First-principles data

Compound  Symmetry  System  Method  Result  experimental value
Mn3Co4Al  I4/mmm  -  r2SCAN, with independent particles  film's extinction coefficient k at 193 nm 1.78; film's refractive index n at 193 nm 1.21  -
CaMnO₂  R3̄m, #166  -  DFT (r2SCAN)  net moment 0.00 μB/atom  -
HoFeC2  Amm2  gap: HSE06, wavelength: 193, period: 100, width: 30, height: 150  PBEsol, with independent particles  film's refractive index n at 193 nm 1.91; film's extinction coefficient k at 193 nm 1.68  -
KMgBO3  P213  -  DFT (r2SCAN)  energy of formation -2.63 eV/atom  -
niobium phosphide  I4₁md, #109  -  DFT (r2SCAN)  energy of formation -1.11 eV/atom  -
zinc orthovanadate  Cmce, #64  -  r2SCANh  net moment 0.00 μB/atom  -
MgSc₂S₃  Immm, #71  -  DFT (r2SCAN)  bulk modulus 96 GPa  -
zirconium tritelluride  P2₁/m, #11  -  r2SCAN+D4  volume 29.9 Å³/atom  volume 28.95 Å³/atom (293 K, diffraction)